Simulation summary

Crystal & Space group & lab value & Theory & Result \\
\hline
GeS$_2$ & Fd-3m & - & r2SCAN, harmonic & lowest optical phonon at Γ (negative if imaginary) by r2SCAN 90 cm⁻¹; highest phonon at Γ without the LO shift by r2SCAN 360 cm⁻¹; lowest phonon among the waves that double the cell (negative if imaginary) by r2SCAN 56 cm⁻¹; most imaginary phonon (negative, or 0 if there is none) by r2SCAN 0 cm⁻¹; top of the phonon spectrum by r2SCAN 382 cm⁻¹; mean phonon frequency by r2SCAN 226 cm⁻¹ \\
TiMoPt$_2$ intermetallic & Cmcm & - & r2SCAN, harmonic & lowest optical phonon at Γ (negative if imaginary) by r2SCAN 83 cm⁻¹; highest phonon at Γ without the LO shift by r2SCAN 265 cm⁻¹; lowest phonon among the waves that double the cell (negative if imaginary) by r2SCAN 32 cm⁻¹; most imaginary phonon (negative, or 0 if there is none) by r2SCAN 0 cm⁻¹; top of the phonon spectrum by r2SCAN 298 cm⁻¹; mean phonon frequency by r2SCAN 166 cm⁻¹ \\
phenacite-type Ge$_3$N$_4$ & - & Ge3N4 (Fd-3m): highest zone-centre phonon 856 cm⁻¹ (powder, Raman spectroscopy) & r2SCAN, harmonic & lowest optical phonon at Γ (negative if imaginary) by r2SCAN 113 cm⁻¹; highest phonon at Γ without the LO shift by r2SCAN 916 cm⁻¹; lowest phonon among the waves that double the cell (negative if imaginary) by r2SCAN 56 cm⁻¹; most imaginary phonon (negative, or 0 if there is none) by r2SCAN 0 cm⁻¹; top of the phonon spectrum by r2SCAN 930 cm⁻¹; mean phonon frequency by r2SCAN 476 cm⁻¹ \\
AlPO$_4$ & P-1 & - & r2SCAN, harmonic & lowest optical phonon at Γ (negative if imaginary) by r2SCAN 146 cm⁻¹; highest phonon at Γ without the LO shift by r2SCAN 1198 cm⁻¹; lowest phonon among the waves that double the cell (negative if imaginary) by r2SCAN 49 cm⁻¹; most imaginary phonon (negative, or 0 if there is none) by r2SCAN 0 cm⁻¹; top of the phonon spectrum by r2SCAN 1306 cm⁻¹; mean phonon frequency by r2SCAN 558 cm⁻¹ \\
Nb2N3 & Pnma & - & r2SCAN, harmonic & lowest optical phonon at Γ (negative if imaginary) by r2SCAN 114 cm⁻¹; highest phonon at Γ without the LO shift by r2SCAN 770 cm⁻¹; lowest phonon among the waves that double the cell (negative if imaginary) by r2SCAN -80 cm⁻¹; most imaginary phonon (negative, or 0 if there is none) by r2SCAN -80 cm⁻¹; top of the phonon spectrum by r2SCAN 770 cm⁻¹ \\
ZnAl2Se4 & I-4 & - & r2SCAN, harmonic & lowest optical phonon at Γ (negative if imaginary) by r2SCAN 85 cm⁻¹; highest phonon at Γ without the LO shift by r2SCAN 378 cm⁻¹; lowest phonon among the waves that double the cell (negative if imaginary) by r2SCAN 55 cm⁻¹; most imaginary phonon (negative, or 0 if there is none) by r2SCAN 0 cm⁻¹; top of the phonon spectrum by r2SCAN 399 cm⁻¹; mean phonon frequency by r2SCAN 196 cm⁻¹ \\
TcN (technetium nitride) & Pm-3m & - & r2SCAN, harmonic & lowest optical phonon at Γ (negative if imaginary) by r2SCAN -32 cm⁻¹; highest phonon at Γ without the LO shift by r2SCAN 524 cm⁻¹; lowest phonon among the waves that double the cell (negative if imaginary) by r2SCAN -93 cm⁻¹; most imaginary phonon (negative, or 0 if there is none) by r2SCAN -93 cm⁻¹; top of the phonon spectrum by r2SCAN 776 cm⁻¹ \\
CuMgCdInSe$_4$ & I-4 & - & r2SCAN+rVV10, harmonic & lowest optical phonon at Γ (negative if imaginary) by r2SCAN 51 cm⁻¹; highest phonon at Γ without the LO shift by r2SCAN 288 cm⁻¹; lowest phonon among the waves that double the cell (negative if imaginary) by r2SCAN 35 cm⁻¹; most imaginary phonon (negative, or 0 if there is none) by r2SCAN 0 cm⁻¹; top of the phonon spectrum by r2SCAN 302 cm⁻¹; mean phonon frequency by r2SCAN 148 cm⁻¹ \\